HfZrO4 in P21/c | DFT-LDA | V/N: 12.3 Å^3/atom
SbSeS in C2/m | vdW-DF-C09 | V/N: 24.5 Å^3/atom
ordered Ga0.75Al0.25P in Amm2, -1.5% biaxial strain in the (001) plane | DFT (PBEsol) | V/N: 19.9 Å^3/atom
LaScO3 (lanthanum scandate) in I4/mcm | SevenNet-0+D3(BJ) (machine-learned potential) | V/N: 13.1 Å^3/atom; vs measured: LaScO3 (Pnma): volume = 13.31 Å³/atom (diffraction)
W3GeSi5 in Imm2 | PET-MAD-S 1.6 (machine-learned potential) | V/N: 13.6 Å^3/atom
cubic double perovskite Sr2GaSbO6, -1% biaxial strain in the (110) plane | RPBE | V/N: 13.1 Å^3/atom
lead nickel oxide PbNi2O3 in Cmmm, at 4 GPa | SevenNet-0 (machine-learned potential) (remark: doubtful: it relaxed to a cell whose proportions differ from the given one's by over 8%) | V/N: 13.7 Å^3/atom
Ga4Se3S in P3m1, -3% biaxial strain in the (0001) plane | r²SCAN+D3(BJ) | V/N: 22.7 Å^3/atom
ZnAl in R-3m | DFT (PBEsol) | V/N: 15.3 Å^3/atom
TaSi4C5 in P3m1, -1.5% biaxial strain in the (0001) plane | DFT (PBEsol) | V/N: 10.8 Å^3/atom
CaI2 in P42/mnm | MACE-MPA-0 (machine-learned potential) | V/N: 44.0 Å^3/atom
Sc2InGa3N6 in Pm, -1.5% biaxial strain in the (010) plane | PET-OMat-S (machine-learned potential) | V/N: 10.7 Å^3/atom
strontium lead tin oxide SrPbSn2O6 in I-42m, -1.5% uniaxial strain along [110] | SevenNet-0 (machine-learned potential) | V/N: 13.8 Å^3/atom
AgIn in P4/mmm, +1.2% biaxial strain in the (001) plane | revPBE+D3(BJ) | V/N: 19.8 Å^3/atom
TiSiO4 (titanium orthosilicate) in P2, at 5 GPa | DFT (PBEsol) | V/N: 13.6 Å^3/atom
rock-salt yttrium antimonide, at 1.5 GPa | r2SCAN meta-GGA | V/N: 29.2 Å^3/atom; vs measured: YSb (Fm-3m) at ambient pressure: volume = 29.28 Å³/atom (diffraction)
ZnCd2Hg3S3Te3 in Cm, -1% biaxial strain in the (001) plane | Stillinger-Weber (force field) | V/N: 28.0 Å^3/atom
titanium niobium nitride TiNbN2 in P4/mmm, +1.5% biaxial strain in the (001) plane | DFT (PBEsol) | V/N: 10.4 Å^3/atom
intermetallic Pd2Co3 in R-3m, -0.8% biaxial strain in the (001) plane | PET-OMat-S (machine-learned potential) | V/N: 12.7 Å^3/atom
ordered Ge0.7Si0.3 in R3m, +1% biaxial strain in the (11-20) plane | DFT (PBE) | V/N: 23.0 Å^3/atom
Si2GeO6 in C222, -0.8% biaxial strain in the (001) plane | rigid-ion Morse (force field) | V/N: 14.8 Å^3/atom
wurtzite AlSb in P63mc | DFT (PBEsol) | V/N: 29.3 Å^3/atom; vs measured: AlSb (F-43m): volume = 28.86 Å³/atom (diffraction)
intermetallic Ag3Cu3Bi2 in Pmm2, -1.5% biaxial strain in the (001) plane | vdW-DF-cx | V/N: 18.1 Å^3/atom
MgCdZn2Te4 in Cm, +2.25% biaxial strain in the (001) plane | DFT (PBE) | V/N: 33.1 Å^3/atom
Na4SiCS6 in C2 | DFT (PBE) | V/N: 22.8 Å^3/atom
manganese mercury selenide MnHgSe2 in R3m | MACE-MPA-0 (machine-learned potential) (remark: not the ground state) | V/N: 28.5 Å^3/atom
ordered W0.75Mo0.25O3 in P4, -1% biaxial strain in the (001) plane | DFT (PBEsol) | V/N: 13.3 Å^3/atom
ReSSe in P-6m2 | r²SCAN+D3(BJ) | V/N: 19.1 Å^3/atom
α-quartz silica, +1% biaxial strain in the (0001) plane | PET-MAD-S 1.6 (machine-learned potential) | V/N: 12.9 Å^3/atom; vs measured: unstrained SiO2 (P3221): volume = 13.03 Å³/atom (diffraction)
ordered CsAl0.5Ga0.5S2 in C2, -2.4% biaxial strain in the (001) plane | PET-OMat-S (machine-learned potential) | V/N: 31.6 Å^3/atom
wurtzite AlAs in P63mc, +1.5% biaxial strain in the (0001) plane | r2SCAN meta-GGA | V/N: 23.4 Å^3/atom; vs measured: unstrained AlAs (F-43m): volume = 22.67 Å³/atom (diffraction)
MgGeN2 (magnesium germanium nitride) in P3m1 | PBEsol+D3(BJ) | V/N: 12.0 Å^3/atom